Calculations on BCl (P42/nmc) (0.5 GPa) with HSE06+D3 yield a calculated band gap of 4.19 eV.
Calculations on Hg7S5Se2 (R3m) (lattice parameters set to Cd7S5Se2 values) with HISS yield a calculated band gap of 0.33 eV.
Calculations on β-YAl3 with mBEEF yield a calculated band gap of 0.00 eV.
With DD-r2SCANH, we obtain for Ti2S4Br3Cl (P1) a calculated band gap of 2.23 eV.
Calculations on SbF3 (Cmcm) with EV93 yield a calculated band gap of 4.10 eV. Experiment gives SbF3 (Ama2) an optical gap of 4.3 eV (UV-vis-NIR absorption edge).
With GGA-PBEsol, we obtain for BaZrAsPO8 (Cm) a calculated band gap of 4.08 eV.
With optB86b-vdW, we obtain for Ca5NbO6 (C2/m) (uniaxial strain ∥ [100]: +1.2%) a calculated band gap of 0.00 eV.
Calculations on InGaP2 (C2/m) with HSE yield a calculated band gap of 0.00 eV. Experimentally, InGaP2 (phase not stated) has a band gap of 1.83 eV (p-type).